Calculated properties

PBE run on In3La (Pm-3m, cubic), (111) surface plane, 11.1 Å thick film finished: work function = 3.52 eV
LDA run on CoPdO2 delafossite, (11-20) surface plane, 4.2 Å thick film finished: work function = 5.03 eV [experimental value: CoPdO2 (R-3m): work function 7.8 eV (single crystal, (0001) face, scanning tunnelling microscopy)]
PBE run on Ni2ZnCu (Fm-3m), (110) surface, 8.0 Å film finished: work function = 4.78 eV
PBEsol run on CsCl-type RhIn (Pm-3m), (110) surface, 11.3 Å film finished: work function = 4.73 eV